Computed values

crystal; space group; case; method; remark; result; experiment
RhHgPb; P4/mbm, #127; -; r²SCAN+rVV10; -; "density 13.36 g/cm³; energy above competing phases 11 meV/atom; cohesive energy 3.32 eV/atom; states at Fermi level 0.32 per eV per atom"; -
TiV2O6; Pmn21; -; r²SCAN+U; -; formation energy -2.73 eV/atom; -
CsLiCo4As4; P4/mmm, #123; -; r2SCAN; -; "density 6.18 g/cm³; cohesive energy 3.59 eV/atom; states at Fermi level 0.365 per eV per atom"; -
Ti7O10; Cm; -; r²SCAN+U; -; volume 10.6 Å³/atom; -
NiMoN2; P63/mmc; -; HSE06; -; calculated least direct gap 0.51 eV; -
antiperovskite Rb3OBr; -; -; the RPA on the volume (on PBEsol's orbitals); -; volume by the RPA 32.56 Å³ per atom; -
Cs2BeSiO4; Cm, #8; -; r²SCAN+rVV10; -; "density 4.30 g/cm³; cohesive energy 5.34 eV/atom"; -
HfNiBC; Cmcm, #63; -; r2SCAN; -; volume 10.5 Å³/atom; -
EuTa2NbO6; Immm; -; r2SCAN; -; volume 12.4 Å³/atom; -
CrSeF; I4/m, #87; -; PBE; -; "largest atomic moment 2.64 μB; magnetisation 0.65 T; lead of parallel spins over the best other order 0.1 meV per magnetic atom"; -
Aurivillius-phase BaBi2Ta2O9; I4/mmm, #139; -; DD-r²SCANH with spin-orbit coupling; -; calculated band gap 3.54 eV; -
MoRePt2; Pmm2, #25; -; r2SCAN; -; net magnetic moment 0.00 μB/atom; -
Ca8Mn2Se3S7; R-3m, #166; -; r²SCAN+rVV10; -; "density 3.29 g/cm³; energy above competing phases 22 meV/atom; cohesive energy 4.86 eV/atom"; -
K2FeAu(CN)4; P2/m; -; r2SCAN; -; net magnetic moment 0.25 μB/atom; -
KMgSb; P4/nmm, #129; -; HSE06; -; volume 32.0 Å³/atom; volume = 31.65 Å³/atom (diffraction)
ScPtBe; P63/mmc; no spin; r2SCAN; -; bulk modulus 124 GPa; -
CuCoS4; P2_1/c, #14; -; PBE; -; "density 4.63 g/cm³; energy above competing phases 51 meV/atom; cohesive energy 3.70 eV/atom; states at Fermi level 0.30 per eV per atom"; -
CaAu2Ga2; P4/nmm, #129; -; r2SCAN; -; formation energy -0.60 eV/atom; -
Mn2NiPt; P4/mmm, #123; -; r2SCAN; -; net magnetic moment 0.00 μB/atom; -
Rb5Te3; I4/m, #87; -; r²SCAN+rVV10; -; formation energy -1.18 eV/atom; -
Sc2V3Ru; R-3m, #166; -; PBEsol; -; "density 5.97 g/cm³; states at Fermi level 2.13 per eV per atom"; -
KVS2; R-3m, #166; -; HSE06; -; calculated band gap 2.04 eV; -
LuRh2B2; Fddd; -; r2SCAN; -; "density 9.59 g/cm³; cohesive energy 6.22 eV/atom; states at Fermi level 0.355 per eV per atom"; -
Sr2Bi; I4/mmm, #139; -; r²SCAN+rVV10; -; calculated band gap 0.00 eV; -
Na9Sm6NbO16; P2/m, #10; -; HSE06; -; volume 14.2 Å³/atom; -
Ni5SnAsP3; Cmc21; no spin; r2SCAN; -; "density 7.08 g/cm³; cohesive energy 4.34 eV/atom; states at Fermi level 0.328 per eV per atom"; -
Gd2Cu10P7; P-3m1; -; r2SCAN; -; volume 15.4 Å³/atom; -
InPS4; I-4, #82; -; r²SCAN0; -; calculated band gap 4.61 eV; band gap = 3.44 eV
VMn2B3; Cmcm; -; r2SCAN; the magnetic order is undecided; net magnetic moment 0.00 μB/atom; -
CdFeO3; R-3; -; r2SCAN; -; "shear modulus 43 GPa; Young's modulus 119 GPa"; -
KTcF6; R-3; -; r2SCAN; -; calculated least direct gap 0.41 eV; -
Zr3V2ZnSb3; P6_3/mcm, #193; -; PBE; -; volume 19.2 Å³/atom; -